Calculated properties

According to HSE06, In2O6PbZn in R3 has a theoretical minimum direct energy gap of 1.87 eV. At the HSE06 level, tetraindium triselenide in Pnnm shows a theoretical minimum direct energy gap of 0.62 eV and a theoretical band gap including spin-orbit coupling of 0.59 eV. In the lab, In4Se3 (Pnnm) shows a band gap of 0.65 eV and a band gap of 0.62 eV (optical measurement). At the HSE06 level, ordered Sr0.8Ca0.2O in R-3m shows a theoretical minimum direct energy gap of 4.98 eV and a theoretical band gap including spin-orbit coupling of 4.80 eV. According to HSE06, Ag2AsO6V in P-1 has a theoretical minimum direct energy gap of 2.94 eV and a theoretical band gap including spin-orbit coupling of 2.86 eV.